{"compound": "Ga2HgLaPd", "space_group": "F222", "method": "r²SCAN+SOC", "average volume per atom [Å3/atom]": 21}
{"compound": "Rh4As4Se3S", "space_group": "R3", "method": "HSE06", "average volume per atom [Å3/atom]": 17}
{"compound": "NbSiTi", "space_group": "P4/nmm", "method": "HISS", "average volume per atom [Å3/atom]": 16}
{"compound": "ordered Mg0.5Zn0.5O", "space_group": "R3m", "system": "under uniaxial strain of -1.5% in the [11-20] direction", "method": "PBEsol", "average volume per atom [Å3/atom]": 12}
{"compound": "N6TiWZr4", "space_group": "P4mm", "method": "PBEsol", "average volume per atom [Å3/atom]": 11}
{"compound": "Ti3NbAl4", "space_group": "Pm", "method": "MACE-MPA-0 (machine-learned potential)", "average volume per atom [Å3/atom]": 16}
{"compound": "LaPdSi", "space_group": "P-6m2", "method": "PBEsol", "average volume per atom [Å3/atom]": 22}
{"compound": "ZrAuPb", "space_group": "P-6m2", "method": "r²SCAN+SOC", "average volume per atom [Å3/atom]": 22}
{"compound": "CuAlGe", "space_group": "F-43m", "method": "r2SCAN", "average volume per atom [Å3/atom]": 17}
{"compound": "L12 TiPd3", "space_group": "Pm-3m", "method": "r2SCAN", "average volume per atom [Å3/atom]": 15, "expt.": "volume 13.94 Å³/atom (diffraction)"}
{"compound": "ordered ZrIn0.5Al0.5", "space_group": "P4/mmm", "system": "ε_biax = +0.5% in the (100) plane", "method": "PBEsol", "average volume per atom [Å3/atom]": 20}
{"compound": "C3Mo2Ta2", "space_group": "R3m", "method": "r2SCAN", "average volume per atom [Å3/atom]": 12}